Calculated properties

At the revTPSS level, β-Cr2N (uniaxial strain ε = -2.4% along [0001]) shows a density of states within about 0.2 eV of the Fermi energy of 0.988 states/eV per atom.
At the DFT-LDA level, SrGaBi2 (P4/mmm) shows a density of states within about 0.2 eV of the Fermi energy of 0.344 states/eV per atom and an average vF of 8.705 10⁵ m/s.
According to r²SCAN, A15 Cr3Ge (uniaxial strain ε = -1% along [111]) has a density of states within about 0.2 eV of the Fermi energy of 0.713 states/eV per atom, a strain-induced change in total energy of 1.308 meV atom⁻¹ and a stress along the uniaxial loading direction (positive for tension) of -3.515 GPa.
In experiments on unstrained Mn3N2 (I4/mmm), the ordered moment is 3.4 μB (for Mn, 11 K, neutron powder diffraction). At the OFR2 level, Mn3N2 (I4/mmm) (+2% biaxial strain in the (001) plane) (remark: not the ground state) shows a density of states within about 0.2 eV of the Fermi energy of 0.724 states/eV per atom, a spin polarisation near the Fermi level of -31.30 % and a maximum site-projected spin moment of 2.828 μ_B.